La2Te2S (Ibam) / r2SCAN+rVV10 / average volume per atom 33.3 A^3/atom
BaSrCuGe3 (Fmmm) / r²SCAN / average volume per atom 25.4 A^3/atom
SrNiPu2N4 (Cmcm) / r²SCAN / average volume per atom 14.5 A^3/atom
MoNi3P2 (Pmc2_1) / r²SCAN / average volume per atom 11.6 A^3/atom
vanadium tetrafluoride (C2/m) / r2SCAN+U+rVV10 / average volume per atom 12.2 A^3/atom; vs expt.: VF4 (P21/c): volume = 12.83 Å³/atom (diffraction)
Ta3WMo4 (P4/mmm) / r²SCAN / average volume per atom 16.4 A^3/atom
Ca5Ga4Al (P4/mmm) / r²SCAN / average volume per atom 24.5 A^3/atom
Mo2Zn9Al3 (P-3m1) / r²SCAN / average volume per atom 15.8 A^3/atom
potassium nonachloroditungstate(III) (P6_3/m) / r2SCAN+U+rVV10 / average volume per atom 25.1 A^3/atom; vs expt.: volume = 25.86 Å³/atom (diffraction)
Sc3RhPdGa3Ge (P-6) / r²SCAN / average volume per atom 17.3 A^3/atom
PaBr2Cl (Imm2) / r2SCAN+rVV10 / average volume per atom 30.1 A^3/atom
BaIrSb (P2_13) / r2SCAN+rVV10 / average volume per atom 28.9 A^3/atom
Y2Co2Ge3 (Cmcm) / r²SCAN / average volume per atom 17.8 A^3/atom
carbon (Immm) / r2SCAN+rVV10 / average volume per atom 10.2 A^3/atom; vs expt.: volume = 10.30 Å³/atom (diffraction)
NaBi3O4Br2 (Amm2) / r²SCAN / average volume per atom 19.7 A^3/atom
La4CNCl2 (P2/m) / r²SCAN / average volume per atom 22.8 A^3/atom
BaAgAuSe2 (Cmme) / r2SCAN+rVV10 / average volume per atom 25.1 A^3/atom
CaAg9Bi2 (R-3m) / r²SCAN / average volume per atom 21.1 A^3/atom
Zr5Co2Au (I4/mcm) / r²SCAN / average volume per atom 19.0 A^3/atom
Y2HfP3 (P-3m1) / r²SCAN / average volume per atom 20.9 A^3/atom
LaIn2Sb2 (Cmcm) / r2SCAN+rVV10 / average volume per atom 29.1 A^3/atom
Nb4GaSnC2 (P-6m2) / r²SCAN / average volume per atom 15.2 A^3/atom
ZrCu2 (P6/mmm) / r²SCAN / average volume per atom 15.1 A^3/atom
Zr2AgIn2 (C2/m) / r²SCAN / average volume per atom 21.3 A^3/atom